Simulation summary

1. Ti2Si [R-3m]: rev-vdW-DF2 incompressibility 103 GPa
2. Nb$_4$C$_3$ [R$\bar{3}$m, #166]: DFT-PBEsol volume per atom 12.2 Å³ per atom
3. ScGe2SbTe5 [P3m1]: DFT (LDA) calculated electronic band gap 0.23 eV
4. GdFeO3-type SRO, biaxially strained by +2.4% in the (100) plane: DFT-r2SCAN maximum first-shell bond length around ruthenium 2.039 Å, strain perpendicular to the (100) plane -2.487 %
5. GaAl$_2$Sb$_2$As [P3m1, #156]: DFT-HSE06 calculated electronic band gap 0.65 eV
6. δ-cesium lead iodide: SevenNet-0 (machine-learned potential) volume per atom 49.4 Å³ per atom; vs experiment: volume = 44.51 Å³/atom (295 K, diffraction)
7. scheelite strontium tungstate [I4$_1$/a, #88], under 8 GPa pressure: DFT-PBE (remark: without LO-TO splitting) highest optical phonon frequency at Γ 922 1/cm; vs experiment: SrWO4 (I41/a) at ambient pressure: highest zone-centre phonon = 921 cm⁻¹ (room-temperature Raman scattering)
8. hexagonal Ni2In [P63/mmc]: DFT-PBE (remark: doubtful: the average over energy may be far from the value at the Fermi level itself, and can even change the other way) density of states N(E) averaged over approximately E$_F$ ± 0.2 eV 0.620 states/eV per atom
9. GeZrO$_4$ [Cmmm, #65], -1% [010] uniaxial strain: WC volume per atom 11.1 Å³ per atom; vs experiment: unstrained GeZrO4 (I41/a): volume = 10.41 Å³/atom (diffraction)
10. Fe3O4 [F-43m]: PET-OMat-S (machine-learned potential) volume per atom 11.2 Å³ per atom; vs experiment: volume = 10.56 Å³/atom (diffraction)
11. Mo$_2$S$_3$Se, 2D sheet, uniaxial strain of -1.5% parallel to the shortest primitive vector: PET-OMat-S (machine-learned potential) strain energy E$_s$ 2.418 meV/atom, in-plane uniaxial stress (+ tensile, − compressive) -1.766 N/m
12. yttrium chloride (YCl$_3$), 2D sheet, +1.5% in-plane biaxial strain: DFT-PBE ionization energy 8.39 eV
13. Al2SeS [P-3m1]: PBE+D3(BJ) crystal density 2.988 g/cm³, average nearest-neighbor distance 2.382 Å, lattice constant a 3.636 Å, lattice parameter c 16.02 Å, mean distance between the aluminum site and the 4 closest atoms 2.428 Å
14. Ta6BSi2 [P-62m]: DFT-PBE crystal density 13.66 g/cm³, average nearest-neighbor distance 2.556 Å, lattice constant a 6.935 Å, lattice parameter c 3.363 Å, average distance from the Ta site to its first coordination shell 2.775 Å
15. SrTiO3 [R3m]: DFT-PBE (remark: doubtful) directionally averaged hole effective mass (harmonic mean) 1.206 m_0
16. WMoTe4, sheet, -1.6% biaxial strain in its plane: Stillinger-Weber (force field) (remark: without LO-TO splitting) highest optical phonon frequency at Γ 315 1/cm
17. spinel magnesium indium selenide: DFT-PBE calculated smallest direct gap 0.749 eV
18. YScTi$_2$O$_7$ [C2, #5], uniaxial strain ∥ [100]: +2%, transverse dimensions constant: DFT-PBEsol average nearest-neighbor distance 1.895 Å, shortest Sc–neighbor distance in the first coordination shell 2.095 Å, maximum first-shell bond length around scandium 2.205 Å
19. CeLaZn4 [Imm2], +1.5% biaxial strain in the (001) plane: DFT-PBEsol maximum first-shell bond length around lanthanum 3.782 Å, strain perpendicular to the (001) plane -2.262 %
20. 1T-hafnium disulfide, -3.6% (0001) biaxial strain, out-of-plane dimension fixed: PBE+D3(BJ) calculated smallest direct gap 1.410 eV
21. InBAsSb [R3m]: vdW-DF-C09 formation enthalpy 0.14 eV atom⁻¹
22. PbGeO$_2$ [P4/nmm, #129]: rev-vdW-DF2 (remark: without LO-TO splitting) highest optical phonon frequency at Γ 502 1/cm
23. CdMnTe$_2$ [Cm, #8], -1.5% [100] uniaxial strain: DFT-HSE06 calculated electronic band gap 2.29 eV; vs experiment: unstrained CdMnTe2 (alloy, F-43m): band gap = 2.1 eV (293 K, optical absorption edge)
24. SrHfBi$_2$Sb$_4$ [P4/mmm, #123]: r2SCAN+rVV10 (remark: doubtful: the k-mesh, or the interpolation on it, may be too coarse) N(E$_F$) 0.690 states/eV per atom
25. NiAlF$_5$ [C2/m, #12], biaxially strained by +0.8% in the (001) plane: DFT-PBEsol maximum first-shell bond length around aluminum 1.855 Å, strain perpendicular to the (001) plane -0.161 %
26. In$_3$Al$_2$P$_5$ [R3m, #160], +1.6% [0001] uniaxial strain: GFN1-xTB (tight binding) strain energy E$_s$ 1.927 meV/atom, uniaxial stress σ (positive in tension) 1.591 GPa
27. Pt$_3$CoAl$_4$ [R3, #146]: PET-OMat-S (machine-learned potential) volume per atom 14.2 Å³ per atom
28. MoSeTe, 2D sheet, +1.5% in-plane biaxial strain: RPBE strain energy E$_s$ 5.207 meV/atom, mean in-plane stress (σ$_{xx}$ + σ$_{yy}$)/2 (negative in compression) 1.590 N/m
29. Ga$_4$Te$_3$S [P3m1, #156], biaxially strained by -1% in the (0001) plane: PBE+D3(BJ) lowest zone-center optical phonon frequency (negative if imaginary) 19.89 1/cm
30. Sn$_5$C$_3$Ge$_2$ [I$\bar{4}$m2, #119], under 3 GPa pressure: PET-OMAD-S (machine-learned potential) volume per atom 19.6 Å³ per atom
31. WAsO$_4$ [I4$_1$/a, #88]: DFT-PBEsol crystal density 8.041 g/cm³, average nearest-neighbor distance 1.926 Å, lattice constant a 5.030 Å, lattice parameter c 10.54 Å, mean distance between the arsenic site and the 8 closest atoms 2.262 Å
32. BaSrZn2O2S2 [Amm2], -2.25% biaxial strain in the (001) plane: DFT-PBEsol (remark: doubtful) strain energy E$_s$ 7.998 meV/atom